Calculated properties

Q: What does revPBE+SOC give for Pt2Si3 (P63/mmc)?
A: The density of states within about 0.2 eV of the Fermi energy is 0.312 states/eV per atom.

Task: estimate the DFT (PBEsol) result for the (11-20) facet of dicalcium nitride (R-3m) (8.9-Å-thick slab).
Answer: surface energy per unit area 0.90 J m-2

Q: What does DFT (PBE) give for the (010) facet of C54 titanium disilicide (8.1-Å-thick slab) (remark: doubtful: it includes the strain energy of another functional's geometry)?
A: The surface energy per unit area is 1.96 J m-2.

Q: What does r2SCAN meta-GGA give for the (11-20) facet of ZrNbC2 (R-3m) (9.6-Å-thick slab)?
A: The work function φ is 3.35 eV.

Q: What does optB86b-vdW give for a two-dimensional structure of ordered MoS0.5Se1.5 (P21/m) (2-layer-thick film)?
A: The E_vac − E_VBM is 5.56 eV.

Q: What does vdW-DF-C09 give for a neutral Pt-on-Ge antisite in Pt4GeSi (C2/m) (24-atom cell)?
A: The density of states within about 0.4 eV of the Fermi energy is 0.384 states/eV per atom.

Experimentally, SiO2 (phase not stated) has a mean surface energy of 0.3 J/m².
Q: What does DFT (PBEsol) give for the (010) facet of silica (Cc) (13.1-Å-thick slab)?
A: The surface energy per unit area is 1.86 J m-2.

Task: estimate the PBE+D3(BJ) result for the point defect P_S (site 3 of 4) in Cu5ZnS4Te2 (P3m1) (dopant: P, 8.33%).
Answer: length of lattice vector a 3.776 Å, ⟨d_NN⟩ (dopant site, 4-fold coordination) 2.205 Å and ΔV_atom/V_atom -0.386 %

Task: estimate the r2SCAN meta-GGA result for the point defect Cl_N (site 3 of 3) in Zr6CN3 (R3) (1 of 12 replaced).
Answer: substitution energy 2.22 eV

Task: estimate the DFT (PBEsol) result for the (11-20) facet of wurtzite boron phosphide (8.0-Å-thick slab) (remark: doubtful: it includes the strain energy of another functional's geometry).
Answer: surface energy per unit area 1.84 J m-2

Q: What does PBE+D3(BJ) give for a two-dimensional structure of Cd3HgCl5Br3 (Cm) (2-layer-thick film)?
A: The directional harmonic mean hole mass ⟨1/m_h*⟩⁻¹ is 0.953 m_e.

Q: What does GFN1-xTB (tight binding) give for the point defect Si_Ge in germanium (P-3m1) (doped at 1 in 36, biaxially strained by -2% in the (0001) plane)?
A: The calculated E_gap (HOMO-LUMO) is 0.000 eV.

As measured, bulk GaN (wurtzite, P63mc) has a band gap of 3.3 eV.
Q: What does HSE06@PBE give for the (10-10) facet of hexagonal gallium nitride (11.0-Å-thick slab)?
A: The calculated lowest direct bandgap is 2.824 eV.

Q: What does DFT (PBEsol) give for the (100) facet of Cd2MgSe3 (I-4m2) (8.6-Å-thick slab)?
A: The E_vac − E_VBM is 5.91 eV.

Task: estimate the HSE06@PBE result for the neutral point defect S_Se in a sheet of TlGaSSe (36-site supercell).
Answer: calculated largest energy gap near the Fermi level 1.254 eV and calculated E_gap (HOMO-LUMO) 1.254 eV

Task: estimate the PBE+D3(BJ) result for Sb substituting for Se in trigonal Se (P3221) (1 in 27) (remark: doubtful: the cell, or its vacuum, may be too small for this result).
Answer: substitution energy -0.33 eV

Q: What does DFT (PBEsol) give for Ta3NbN4O4 (Cm) (remark: doubtful)?
A: The directional harmonic mean hole mass ⟨1/m_h*⟩⁻¹ is 1.077 m_e.

Q: What does PET-MAD-S 1.6+D3(BJ) (machine-learned potential) give for the neutral point defect v_Se (site 1 of 3) in Mo4S3Se3Te2 (Pm) (24-atom supercell, elemental reference states)?
A: The E_form is 2.63 eV.

Task: estimate the DFT (PBEsol) result for the (11-20) surface of CaPbS2 (R-3m) (6.1 Å film).
Answer: conduction band minimum below the vacuum level 3.57 eV

Q: What does SevenNet-0 (machine-learned potential) give for ordered PbTe0.75Se0.25 (Pmmm)?
A: The mean atomic volume is 34.1 Å3/atom.

Experiment gives ScAlO3 (Pnma) a bulk modulus of 218 GPa (isothermal equation of state from diffraction to 5.2 GPa).
Task: estimate the SevenNet-l3i5 (machine-learned potential) result for scandium aluminate (R-3).
Answer: bulk modulus B_0 192 GPa

Q: What does WC give for Nb12Al2GaSn (Fm-3) (remark: doubtful: it includes the strain energy of another functional's geometry)?
A: The heat of formation is -0.20 eV per atom.

Task: estimate the HSE06@PBE result for a two-dimensional structure of antimony trisulfide (Pnma) (number of layers: 1).
Answer: conduction band minimum below the vacuum level 3.95 eV

Q: What does DFT (PBE) give for the point defect Ga_Sn in ordered Sn0.5Si0.5C (I-42d) (1 of 8 replaced)?
A: The length of lattice vector a is 4.722 Å, the lattice parameter c is 9.295 Å and the ΔV_atom/V_atom is -1.179 %.